C14H10Br4FeS9 (P-1): calculated and measured properties

Volume
- calculated, PET-OMat-S+D3(BJ) (machine-learned potential): 15.76 Å³/atom
- calculated, r2SCAN+D3(BJ): 15.85 Å³/atom
- calculated, BEEF-vdW: 18.15 Å³/atom
- calculated, DFT (LDA): 14.49 Å³/atom
- calculated, rVV10: 15.69 Å³/atom
- calculated, HSE06+D3(BJ): 15.58 Å³/atom
- lab: 16.32 Å³/atom (296 K, diffraction)